DFT results

formula & symmetry & case & method & remark & result & observed \\
\hline
SnSe & I4/mmm & at 2 GPa & HSE06 & - & calculated electronic band gap 0.00 eV & SnSe (orthorhombic, Pnma) at ambient pressure: band gap = 0.9 eV \\
cubic CsVCl6 & F-43m & - & r2SCAN & doubtful & electron band mass 2.77 m_0 & - \\
hexagonal Sc3PdGa3Ge2 & P-62m & - & SevenNet-0 (machine-learned potential) & without LO-TO splitting & highest phonon wavenumber at q = 0 (without LO–TO splitting) 186 1/cm & - \\
Rb2YSbTe4 & P2/m & - & GW (G0W0@r2SCAN) & - & calculated minimum direct band gap 2.008 eV & - \\
orthorhombic Li2CuBi & Cmcm & - & PET-MAD-S 1.6 (machine-learned potential) & - & lowest zone-centre optic mode frequency (negative when imaginary) 50.62 1/cm & - \\
tetragonal MgCdSe2 & P-4m2 & biaxially strained by -3.6% in the (001) plane & MACE-MPA-0 (machine-learned potential) & - & average volume per atom 27.9 A^3/atom & - \\
rhombohedral Ga5P4Sb & R3m & 6 GPa & r2SCAN & - & relative volume change -6.456 % & - \\
monoclinic Mg2Sn2Se3Te & Cm & - & MACE-MPA-0 (machine-learned potential) & - & average volume per atom 26.3 A^3/atom & - \\
trigonal beryllium telluride & P-3m1 & - & rev-vdW-DF2 & - & average volume per atom 23.4 A^3/atom & - \\
MoSi2-type Ti2Pd & I4/mmm & - & EAM (force field) & - & average volume per atom 17.2 A^3/atom & volume = 16.00 Å³/atom (diffraction) \\
Rb3CdH5 & I4/mcm & +2.4% biaxial strain in the (001) plane & revM06 & - & calculated minimum direct band gap 5.721 eV & - \\
CaAg4Sb2 & R-3m & - & OFR2 & - & average volume per atom 21.6 A^3/atom & - \\
monoclinic Ba2SrPbPt2O6 & Cm & (010) biaxial strain, ε∥ = +1.6%, ε⊥ = 0 & HSE06 & without LO-TO splitting & highest phonon wavenumber at q = 0 (without LO–TO splitting) 595 1/cm & - \\
Sr5CaO6 & C2/m & - & HSE06 & - & calculated minimum direct band gap 4.922 eV & - \\
rhombohedral Lu2AsBi & R-3m & biaxially strained by -1.2% in the (0001) plane & HSE06 & - & calculated electronic band gap 0.00 eV & - \\
InAl3P2Sb2 & Cm & +0.75% shear strain between [010] and [001] & SevenNet-0 (machine-learned potential) & - & lowest zone-centre optic mode frequency (negative when imaginary) 49.60 1/cm & - \\
cubic NiCu2Al & F-43m & - & HSE06 & - & near-Fermi-level density of states (DOS, window half-width ≈ 0.2 eV) 0.299 states/eV per atom; ⟨vF⟩ 10.98 10⁵ m/s; G_VRH 41.21 GPa; VRH-averaged elastic modulus E 113.2 GPa; elastic constant C11 158.2 GPa; elastic constant C12 145.7 GPa & - \\
Y2RuNiZn & Imm2 & -1% biaxial strain in the (001) plane & rev-vdW-DF2 & - & near-Fermi-level density of states (DOS, window half-width ≈ 0.2 eV) 0.639 states/eV per atom & - \\
WSeTe & C2/m & - & r2SCAN+D3(BJ) & - & near-Fermi-level density of states (DOS, window half-width ≈ 0.2 eV) 0.223 states/eV per atom & - \\
tetragonal Zn2RhCu & P4mm & - & MS1 & - & near-Fermi-level density of states (DOS, window half-width ≈ 0.2 eV) 0.363 states/eV per atom; ⟨vF⟩ 6.088 10⁵ m/s & - \\
monoclinic Sr5MgSe5S & Cm & - & HSE06 & doubtful: it includes the strain energy of another functional's geometry & energy of mixing ΔE_mix (reference states: Sr5MgS6 and Sr5MgSe6, both in space group C2/m) 4.538 meV per atom & - \\
trigonal B4NP2Sb & P3m1 & - & PBEsol & without LO-TO splitting & highest phonon wavenumber at q = 0 (without LO–TO splitting) 915 1/cm & - \\
tetragonal Mg4PdTl & I422 & - & HSE06 & - & E_form -0.27 eV atom⁻¹ & - \\
tetragonal Ba4GeP & P4/mmm & +5.4% shear, axes [110] and [001] & HISS & without LO-TO splitting & highest phonon wavenumber at q = 0 (without LO–TO splitting) 194 1/cm & - \\
trigonal TaPt2SSe5 & P3m1 & biaxially strained by -0.8% in the (0001) plane & HSE06+D3(BJ) & - & near-Fermi-level density of states (DOS, window half-width ≈ 0.2 eV) 0.210 states/eV per atom; total energy per atom referenced to zero strain 1.485 meV per atom; half-trace of the in-plane stress tensor (compression negative) -1.555 GPa & - \\
tetragonal LaTaNbPt2 & I-4m2 & - & LDA & - & near-Fermi-level density of states (DOS, window half-width ≈ 0.2 eV) 1.329 states/eV per atom & - \\
rhombohedral In3GaPAs3 & R3m & - & MS1 & - & E_form -0.24 eV atom⁻¹ & - \\
trigonal Pb3Zr2SnO9 & P3m1 & same cell size and shape as Pb3Zr2TiO9 & M06-SX & - & calculated electronic band gap 4.44 eV & - \\
tetragonal Sr2Ca2P2S & I4/mmm & - & r2SCAN & - & direction-averaged hole mass mh (harmonic mean) 0.553 m_0 & - \\
SrMg2H6 & P-31m & -2.25% biaxial strain in the (11-20) plane & PET-MAD-S 1.6 (machine-learned potential) & - & average volume per atom 12.6 A^3/atom & - \\
tetragonal CsK3H4 & I4/mmm & 4.5 GPa & r2SCAN & - & unit cell dimension a 5.475 Å; lattice constant c 10.84 Å; mass per unit volume 2.598 g/cm3; average nearest-neighbor distance ⟨dNN⟩ 2.644 Å; distance from cesium to the closest atom in its first coordination shell 2.738 Å; d_max from Cs to its first coordination shell 2.897 Å & - \\
Ga4In2PSb5 & P3m1 & +2.4% biaxial strain in the (11-20) plane & BEEF-vdW & - & average volume per atom 32.3 A^3/atom & - \\